When GaSb3STe5 [R3m] (at 4 GPa) is calculated with rVV10, the lowest optical-branch frequency at the BZ center (negative for an imaginary mode) is 27.67 cm-1.

When TaW2Ti [Imm2] is calculated with GGA-PBEsol, the density of states within about 0.4 eV of the Fermi energy is 0.902 states/eV per atom.

We ran HISS on YCuOTe [P4/nmm] and found that its effective mass of electrons is 0.96 m₀.

When SrCd2Bi2 [C2/m] (cell parameters taken from SrZn2Bi2) is calculated with r²SCAN, the lowest optical-branch frequency at the BZ center (negative for an imaginary mode) is 41.08 cm-1.

Experiment gives unstrained Co2MnGa (cubic Heusler, Fm-3m) a saturation moment per atom of 1.01 μB. We ran N12 on Heusler Co2MnGa [Fm-3m] (+2% biaxial strain in the (111) plane, other dimensions held) and found that its net magnetic moment μ is 1.02 Bohr magnetons per atom.

We ran rVV10 on TiMoReS6 [Cm] and found that its compression modulus is 55 GPa.

When BaMn2Sb2 [I4/mmm] (+2% uniaxial strain along [100]) is calculated with r²SCAN (remark: not the ground state; doubtful), the lowest optical-branch frequency at the BZ center (negative for an imaginary mode) is 65.87 cm-1.

We ran AM05 on Be2CdS2Se [Cmc21] and found that its mean atomic volume is 18.0 A^3/atom.

When Sr2SnSiO6 [P21] is calculated with r²SCAN, the εs is 9.7.

When GdIrSi3 [I4mm] is calculated with GGA-PBEsol, the lowest optical-branch frequency at the BZ center (negative for an imaginary mode) is 100.8 cm-1.

When Pd2Ga3 [P-3m1] is calculated with HSE12s, the density of states within about 0.2 eV of the Fermi energy is 0.234 states/eV per atom.

We ran r²SCAN on NbWTa2Si4 [Pmm2] and found that its density of states within about 0.2 eV of the Fermi energy is 0.434 states/eV per atom.

We ran r²SCAN on Sc2InN3 [P21/m] and found that its Debye temperature from elastic constants is 688.5 K.

When anti-CdI2-type Ti2O (+1% [1-100] uniaxial strain) is calculated with r²SCAN, the density of states within about 0.2 eV of the Fermi energy is 0.323 states/eV per atom, the mean Fermi velocity ⟨vF⟩ is 4.224 10⁵ m/s, the strain energy is 1.068 meV per atom and the axial stress under uniaxial loading (tensile positive) is 2.906 GPa.

When MgCd4S2Te3 [R3m] is calculated with DFT-LDA, the formation energy per atom is -0.55 eV atom⁻¹.

When Mg2HfTiO6 [R3] is calculated with DD-r2SCANH, the calculated band-gap energy is 6.68 eV.

We ran r²SCAN on Fe2RuAl3 [P4/mmm] (remark: doubtful: it relaxed to a cell whose proportions differ from the given one's by over 8%) and found that its density of states within about 0.4 eV of the Fermi energy is 0.614 states/eV per atom, its electron spin polarization in an energy window around EF is -53.51 %, its highest Gamma-point phonon wavenumber of the calculated cell is 387.1 cm-1 and its largest local magnetic moment (spin contribution) is 2.186 Bohr magnetons.

Experiment gives Lu2O3 (Ia-3) a band gap of 5.5 eV. We ran SOGGA11 on A-type Lu2O3 [P-3m1] and found that its calculated band-gap energy is 3.79 eV.

We ran r2SCAN+D3(BJ) on Ba2CaSrNb2O9 [P-3m1] and found that its effective mass of electrons is 0.90 m₀.

When RbLiO [F-43m] is calculated with DFT-LDA (remark: doubtful: the cell is unstable against strain in DFT), the C11 is 78.83 GPa, the C12 is 24.79 GPa and the C44 is -237.9 GPa.

When Ca4CuAu3Ga2 [Cm] is calculated with PET-OMat-S (machine-learned potential), the polycrystalline shear modulus in the Voigt-Reuss-Hill approximation is 20.40 GPa, the Young's modulus (Voigt–Reuss–Hill average) is 54.29 GPa, the highest Gamma-point phonon wavenumber of the calculated cell is 197.3 cm-1, the alloy formation enthalpy from the Immm parent compounds Ca2Cu2Ga and Ca2Au2Ga is 2.249 meV per atom, the isotropic Poisson ratio (VRH) is 0.331 and the longitudinal wave velocity of the polycrystalline aggregate is 3.432 km/s.

When AgAl5 [C2/m] is calculated with r²SCAN, the a is 4.970 Å, the unit-cell edge length b is 2.855 Å, the length of lattice vector c is 13.66 Å, the density ρ is 4.159 g/cm³, the average nearest-neighbor distance is 2.808 Å and the average nearest-neighbor distance around Ag (CN = 12) is 2.839 Å.

Measurements on Ga0.25Al0.75N (alloy, P63mc) find an electron mobility of 26 cm²/(V s) (film, doped, 5.6e+18 carriers per cm³, 295 K, Hall mobility, Hall effect). We ran PBEsol on HSE06 bands+SOC on ordered Ga0.25Al0.75N [Cm] and found that its electron mobility averaged over all directions at 300 K is 904.1 cm2/V·s, its average electron mobility μe parallel to the strain plane at 300 K is 871.8 cm2/V·s, its out-of-plane component of the electron mobility μn under in-plane strain (300 K) is 968.9 cm2/V·s, its Tr(μh)/3 at T = 300 K is 62.08 cm2/V·s, its 300 K average hole mobility in the plane of the applied strain is 65.28 cm2/V·s and its out-of-plane hole mobility at 300 K (normal to the strain plane) is 55.68 cm2/V·s.

We ran r2SCAN+rVV10 on Co3Ga2Ge [Cmmm] and found that its net magnetic moment μ is 0.32 Bohr magnetons per atom.

When Ta2CoRu5 [I4/mmm] (at 6 GPa) is calculated with DFT-LDA, the mean atomic volume is 13.4 A^3/atom.

When Sr3InO [Pm-3m] (ε_biax = -2% in the (001) plane) is calculated with HSE (remark: doubtful), the strain energy is 2.906 meV per atom.

Measurements on Ni2In (P63/mmc) find a volume of 13.56 Å³/atom (diffraction). We ran GGA-PBEsol on Ni2In [Fd-3m] and found that its mean atomic volume is 13.4 A^3/atom.

We ran HSE06+D3(BJ) on W2C3 [P63/mmc] (on the lattice of W2N3) and found that its density of states within about 0.2 eV of the Fermi energy is 0.087 states/eV per atom.

We ran r²SCAN on rock-salt BaO [Fm-3m] (ε_biax = +1% in the (001) plane) and found that its mean atomic volume is 21.6 A^3/atom.

When Mn3AsTe4 [I-42m] is calculated with r²SCAN (remark: not the ground state), the mean atomic volume is 32.5 A^3/atom.

We ran DFT-LDA on Al5N2PAs2 [Cm] and found that its mean atomic volume is 15.9 A^3/atom.

We ran MACE-MPA-0 (machine-learned potential) on BaCuSnGe2 [I4mm] and found that its formation energy per atom is -0.35 eV atom⁻¹.